Simulation summary

r2SCAN predicts that CsBaI3 [Pnma] (-0.75% uniaxial strain along [001]) has a lattice constant a of 9.345 Å, a lattice constant b of 5.348 Å, a lattice constant c of 20.26 Å, a density of 4.270 g/cm³, a mean distance to the nearest neighbour of 3.537 Å and a shortest distance from Ba to its first shell of neighbours of 3.418 Å. As measured, CsBaI3 (phase not stated) has a density of 4.8 g/cm³ (single crystal, Eu-doped).
PBEsol gives SrVSb2 [I4/mmm] (remark: not the ground state) an energy of formation of -0.44 eV/atom.
PBE gives spinel CdIn2O4 [Fd-3m] (+1.6% biaxial strain in the (001) plane) (remark: doubtful) a hole mass (harmonic mean over directions) of 1.837 m_e.
SevenNet-l3i5+D3(BJ) (machine-learned potential) predicts that HgCdS2 [P3m1] has an elastic constant C44 of 10.57 GPa, a Poisson's ratio (Hill average) of 0.399, a longitudinal speed of sound in a polycrystal of 3.480 km/s, a transverse speed of sound in a polycrystal of 1.426 km/s and an elastic Debye temperature of 162.8 K.
HSE06 predicts that antifluorite Rb2S [Fm-3m] has a calculated smallest direct gap of 3.160 eV.
HSE06@PBE predicts that InGaAl2N4 [P3m1] (uniaxially strained by -1% along [1-100]) has a calculated band gap of 2.36 eV.
PBE gives TaNb2WC2 [P3m1] (-2% equibiaxial strain in (0001)) a lattice constant a of 3.055 Å, a lattice constant c of 19.78 Å, a density of 11.94 g/cm³, a mean distance to the nearest neighbour of 2.156 Å, a shortest distance from W to its first shell of neighbours of 2.124 Å and a longest distance from W to its first shell of neighbours of 2.125 Å.
PET-OMAD-S (machine-learned potential) predicts that CdAs [Pbca] (+1.6% biaxial strain in the (001) plane) has an energy relative to the unstrained cell of 3.285 meV/atom and a mean in-plane stress, positive in tension of 1.430 GPa.
SevenNet-l3i5 (machine-learned potential) predicts that Sc2GaAlO6 [P-6m2] (uniaxially strained by -0.75% along [1-100]) has an energy relative to the unstrained cell of 0.372 meV/atom and a uniaxial stress, positive in tension of -1.447 GPa.
r2SCAN gives Hf3Nb5C2N6 [Amm2] (+1% biaxial strain in the (001) plane) a lattice constant a of 4.469 Å, a lattice constant b of 6.481 Å, a lattice constant c of 12.57 Å, a density of 10.11 g/cm³, a mean distance to the nearest neighbour of 2.203 Å and a shortest distance from N to its first shell of neighbours of 2.187 Å.
PBE gives CaF2 [P42/mnm] (+1.2% biaxial strain in the (001) plane) an energy relative to the unstrained cell of 1.416 meV/atom and a mean in-plane stress, positive in tension of 1.194 GPa.
PBE gives layered perovskite Sr2RuO4 [I4/mmm] (+0.8% biaxial strain in the (001) plane) a volume of 14.0 Å³/atom. Experimentally, unstrained Sr2RuO4 (I4/mmm) has a volume of 13.64 Å³/atom (diffraction).
LDA predicts that yttrium orthoaluminate (YAlO3) [R32] (remark: doubtful: it includes the strain energy of another functional's geometry) has an energy of formation of -3.45 eV/atom. As measured, YAlO3 (perovskite, Pnma) has a formation enthalpy of -1813.4 kJ/mol, or -3.7589 eV/atom (298 K).
HSE06 gives Bi2FeAlO6 [R3] (+2.4% equibiaxial strain in (11-20)) a calculated band gap of 2.99 eV.
HSE06@PBE gives a freestanding sheet of W2MoTe2SSe3 (biaxial in-plane strain ε = -0.75%) (remark: doubtful) an electron affinity of 3.12 eV.
GW (G0W0 from PBEsol) predicts that hexagonal diamond silicon [P63/mmc] has a calculated smallest direct gap of 1.618 eV. In the lab, Si (phase not stated) shows a smallest direct gap of 3.4 eV (4 K).